r2SCAN meta-GGA run on CsCl-type CsI in Pm-3m, P = 4.5 GPa finished: lattice constant a = 4.298 Å, density = 5.435 g/cc, average nearest-neighbor distance ⟨d_NN⟩ = 3.722 Å, minimum distance from Cs to its nearest neighbors = 3.722 Å, longest center-to-vertex distance in the Cs coordination polyhedron = 3.722 Å, dilatation ΔV/V = -19.17 %; vs expt.: CsI (CsCl type (B2), Pm-3m) at ambient pressure: a = 4.56 Å (298 K); CsI (Pm-3m) at ambient pressure: density = 4.526 g/cm³ (given as specific gravity)
r2SCAN+rVV10 run on indium gallium zinc oxide (InGaZnO4) in R3m, (0001)-plane biaxial strain: +1.6%, cell clamped out of plane (remark: doubtful) finished: hole effective mass (harmonic mean over directions) = 1.189 m0
DFT (PBEsol) run on potassium tantalum oxide (KTaO3) in Pm-3m, (001) biaxial strain, ε = -1% finished: electron effective mass m* = 0.38 m0; vs expt.: unstrained KTaO3 (perovskite, Pm-3m): electron mass = 0.8 m_e (density-of-states, Seebeck coefficient)
DFT (PBE) run on Li4Nb3Mn3Te2O16 in Cm, under uniaxial strain of +2.4% in the [010] direction (remark: not the ground state) finished: average volume per atom = 12.7 A^3/atom
DFT (PBEsol) run on ScCu2InO4 in P2/m, -4.5% uniaxial strain along [100] finished: electron effective mass m* = 0.61 m0
PBE+D3(BJ) run on 3R-MoSSe, uniaxial [11-20] strain of +2%, laterally clamped (remark: doubtful) finished: electron effective mass m* = 0.65 m0
MACE-MPA-0 (machine-learned potential) run on ordered Hf0.5Ti0.5O2 in Cmmm (remark: without LO-TO splitting) finished: ω_max(Γ) = 758 cm^-1
DFT (PBE) run on wurtzite InN finished: average volume per atom = 16.0 A^3/atom; vs expt.: volume = 15.39 Å³/atom (diffraction)
r2SCAN meta-GGA run on cuprostibite (Cu2Sb), (001) biaxial strain, ε = -1.5% finished: N(E) within ~0.2 eV of E_F = 0.279 states/eV per atom, strain energy = 3.325 meV atom⁻¹, mean biaxial stress (tension positive) = -2.315 GPa
TPSS run on SnGeSSe in Pmc2_1, (001) biaxial strain, ε = +2% finished: computed smallest valence-to-conduction band gap at the same k-point = 0.885 eV
MACE-MPA-0+D3(BJ) (machine-learned potential) run on cadmium scandium tin oxide (CdSc2SnO6) in P-3m1 (remark: without LO-TO splitting) finished: ω_max(Γ) = 656 cm^-1
r2SCAN meta-GGA run on HfSSe, sheet finished: E_vac − E_CBM = 4.96 eV
MACE-MPA-0 (machine-learned potential) run on ilmenite-type MgSnO3 in R-3 finished: G_VRH = 74.69 GPa, Hill-averaged Young's modulus = 191.7 GPa, stiffness matrix element C11 = 279.4 GPa, stiffness matrix element C12 = 116.5 GPa, stiffness matrix element C13 = 83.01 GPa, stiffness matrix element C33 = 219.7 GPa
DFT (PBE) run on ordered Hf0.75Zr0.25S2 in P-4m2 finished: density = 5.951 g/cc, average nearest-neighbor distance ⟨d_NN⟩ = 2.535 Å, lattice constant a = 4.384 Å, unit-cell parameter c = 12.82 Å, mean distance d_avg of the 4 nearest atoms from the Zr site = 2.543 Å
DFT-LDA run on fcc Sb finished: computed bandgap energy = 0.00 eV; vs expt.: Sb (amorphous): band gap = 0.1 eV
DFT-LDA run on manganese arsenide (MnAs) in Pnma, (001) biaxial strain, ε = -0.5% finished: total magnetic moment per atom = 0.85 μB/atom; vs expt.: unstrained MnAs (phase not stated): saturation moment per atom = 1.7 μB (saturation moment at 0 K)
DFT (PBE) run on TiSiO4 in Cmmm finished: ΔH_f = -2.78 eV/atom
r2SCAN meta-GGA run on gallium indium nitride (Ga5InN6) in P3m1, (0001) biaxial strain, ε = -1% finished: (0001) out-of-plane strain = 0.509 %
revTPSS run on bismuth iron aluminum oxide (Bi2FeAlO6) in R3, (11-20)-plane biaxial strain: +2.4%, cell clamped out of plane finished: largest local spin magnetic moment μ_spin = 3.985 Bohr magnetons
GW (G0W0 from PBE) run on monoclinic NaOH in P2_1/m finished: computed bandgap energy = 5.87 eV
DFT-LDA run on TiOHCl in Pmm2, (001)-plane biaxial strain: +1.6%, cell clamped out of plane finished: total magnetic moment per atom = 0.05 μB/atom
WC run on WMoSe3Te in P3m1 finished: computed smallest valence-to-conduction band gap at the same k-point = 1.327 eV
r2SCAN meta-GGA run on lead aluminum zirconium oxide (PbAl2ZrO6) in R32, in the BaAl2ZrO6 lattice finished: electron effective mass m* = 1.38 m0
HSEsol run on GaAl2PAs2 in P3m1 finished: computed smallest valence-to-conduction band gap at the same k-point = 2.230 eV